DFT results

Compound & Space group & Case & Method & Remark & Result & observed \\
\hline
K4SnP2 & R-3m & - & PET-OMat-S (machine-learned potential) & - & incompressibility 13 GPa & - \\
Mo4SSe7 & Pm & +1.5% biaxial strain in the (001) plane & GFN1-xTB (tight binding) & doubtful: it relaxed to a cell whose proportions differ from the given one's by over 8% & electron band mass 0.95 m_e & - \\
wurtzite gallium(III) nitride & - & pressure: 9 GPa & GGA-PBE & without LO-TO splitting & highest optical phonon frequency at Γ 695 cm^-1 & GaN (P63mc) at ambient pressure: highest zone-centre phonon 692 cm⁻¹ (300 K, inelastic x-ray scattering) \\
orthorhombic Nb$_2$WMo$_3$ & Cmm2 & (001) biaxial strain, ε = -1% & GGA-PBE & - & mean density of states in a window of roughly ±0.2 eV centred on E$_F$ 0.532 states/eV per atom; strain-induced change in total energy 4.047 meV per atom; mean in-plane normal stress in the tension-positive convention -3.665 GPa & - \\
rock salt lanthanum monoarsenide & Fm$\bar{3}$m & (001) biaxial strain, ε = +1.5% & GGA-PBE & - & minimum optical phonon frequency ω$_{min}$ at the Γ point (imaginary modes negative) 104.5 cm^-1 & - \\
cubic LiCuTi$_4$S$_8$ & F$\bar{4}$3m & uniaxial strain ε = -1% along [111] & GGA-PBEsol & doubtful & mean density of states in a window of roughly ±0.4 eV centred on E$_F$ 0.486 states/eV per atom & - \\
trigonal WMo$_3$SeTe$_7$ & P3m1 & uniaxial strain ε = -3% along [11$\bar{2}$0] & GGA-PBE & - & calculated energy band gap 0.46 eV & - \\
tetragonal La$_2$CuAl & P4/mmm & - & revPBE+D3(BJ) & doubtful: it includes the strain energy of another functional's geometry & enthalpy of formation -0.15 eV/atom & - \\
monoclinic PtPdNi$_2$ & C2/m & - & GGA-PBEsol & - & cell length a 8.489 angstrom; lattice constant b 2.666 angstrom; lattice parameter c 4.619 angstrom; ρ 13.53 g/cm^3; mean nearest-neighbour distance 2.583 angstrom; β (conventional cell) 100.4 deg & - \\
monoclinic GeSi$_2$O$_6$ & C2/c & - & GGA-PBE & - & calculated minimum direct band gap 3.926 eV & - \\
rhombohedral In$_2$TeSe & R3m & - & PET-OMat-S+D3(BJ) (machine-learned potential) & - & enthalpy of formation -0.37 eV/atom & - \\
In3GaO6 & R3 & +1.2% biaxial strain in the (0001) plane & HSEsol & - & calculated energy band gap 2.44 eV & - \\
orthorhombic CdZnSSe & Pmm2 & (001) biaxial strain, ε = +1.6% & GGA-PBE & - & cell volume per atom 25.0 Å³/atom & - \\
θ-dinickel silicide & P6$_3$/mmc & - & GGA-PBEsol & - & ρ 7.580 g/cm^3; mean nearest-neighbour distance 2.309 angstrom; cell length a 3.870 angstrom; lattice parameter c 4.914 angstrom; average distance from the Ni site to the atoms in its nearest-neighbour shell 2.497 angstrom & density 7.91 g/cm³ (θ, hexagonal, high-temperature), a = 3.805, c = 4.89 Å (θ (Ni2In type)) \\
trigonal TaWSSe$_3$ & P3m1 & - & DFT-LDA & - & mean density of states in a window of roughly ±0.2 eV centred on E$_F$ 0.451 states/eV per atom & - \\
cubic LiCuBi & F$\bar{4}$3m & - & GGA-PBEsol & - & enthalpy of formation -0.02 eV/atom & - \\
trigonal Hf$_4$SSe$_7$ & P3m1 & (0001) biaxial strain, ε = +1% & HSE06@PBE & - & calculated energy band gap 1.34 eV & - \\
trigonal Hg$_2$HfZrSi$_2$ & P$\bar{3}$m1 & - & GGA-PBE & - & mean density of states in a window of roughly ±0.2 eV centred on E$_F$ 0.735 states/eV per atom & - \\
B2 caesium iodide & - & - & SCAN & - & cell volume per atom 48.7 Å³/atom & volume 47.62 Å³/atom (diffraction) \\
trigonal HfTaSSe$_3$ & P3m1 & - & PBE+D3(BJ) & - & enthalpy of formation -1.14 eV/atom & - \\
hexagonal germanium(II) sulfide (GeS) & P6$_3$mc & - & rev-vdW-DF2 & - & ρ 3.443 g/cm^3; mean nearest-neighbour distance 2.476 angstrom; cell length a 4.578 angstrom; lattice parameter c 5.563 angstrom; shortest Ge nearest-neighbor distance 2.476 angstrom & GeS (amorphous): density 3.31 g/cm³ \\
AgTlTe & Pnma & - & DFT-LDA & - & electron band mass 0.15 m_e & - \\
trigonal ScCu$_2$InO$_4$ & P312 & - & SevenNet-0 (machine-learned potential) & - & C44 13.04 GPa; Poisson's ratio (Voigt–Reuss–Hill average) 0.386; longitudinal acoustic velocity (polycrystalline average) 5.675 km s⁻¹; polycrystalline transverse sound velocity 2.450 km s⁻¹; elastic Debye temperature θ$_D$ 344.6 K & - \\
NbCo2Pt & P4/mmm & - & r²SCAN & - & net magnetic moment μ 0.23 μ_B/atom & - \\
rutile titania & - & (001) biaxial strain, ε = +2.4% & GW (G₀W₀@PBEsol) & - & calculated minimum direct band gap 3.347 eV & unstrained TiO2 (rutile, P42/mnm): smallest direct gap 3.2 eV \\
rhombohedral Zr$_4$C$_3$N & R$\bar{3}$m & (10$\bar{1}$0) biaxial strain, ε = +0.8% & GGA-PBE & - & cell volume per atom 13.0 Å³/atom & - \\
cubic perovskite SrNbO$_3$ & - & - & GGA-PBEsol & - & Poisson's ratio (Voigt–Reuss–Hill average) 0.302; longitudinal acoustic velocity (polycrystalline average) 7.193 km s⁻¹; polycrystalline transverse sound velocity 3.832 km s⁻¹; elastic Debye temperature θ$_D$ 543.2 K & - \\
CsLiZnF4 & P4/mmm & - & GGA-PBE & - & electron band mass 0.54 m_e & - \\
InGaSe2 & P4/mmm & - & SCAN & - & cell volume per atom 23.0 Å³/atom & - \\
InGa4As5 & R3m & -1.6% uniaxial strain along [1-100] & GGA-PBE & - & cell length a 4.084 angstrom; lattice parameter c 50.77 angstrom; ρ 5.165 g/cm^3; mean nearest-neighbour distance 2.499 angstrom; shortest center-to-vertex distance in the Ga coordination polyhedron 2.478 angstrom; distance from gallium to the furthest atom in its first coordination sphere 2.512 angstrom & - \\
monoclinic magnesium metasilicate (MgSiO$_3$) & C2/m & - & SevenNet-0 (machine-learned potential) & - & minimum optical phonon frequency ω$_{min}$ at the Γ point (imaginary modes negative) 135.7 cm^-1 & - \\
cubic PbVO$_3$ & - & FM spin arrangement & r²SCAN & doubtful: it includes the strain energy of another functional's geometry & enthalpy of formation -2.08 eV/atom & - \\